DFT results

We ran DFT (PBE) on PdNi3Si4 (#6) and found that its mean atomic volume is 13.0 Å³ per atom.

When Ta5Ge3 (#140) (ε_[110] = -1%, uniaxial) is calculated with PET-OMat-S (machine-learned potential), the mean atomic volume is 16.7 Å³ per atom.

When ordered Cd0.5Zn0.5S (#115) is calculated with BLYP, the mean atomic volume is 24.2 Å³ per atom.

We ran GFN1-xTB (tight binding) on GaAs (#166) and found that its mean atomic volume is 25.5 Å³ per atom. When GaAs (F-43m) is measured, the volume is 22.59 Å³/atom (diffraction).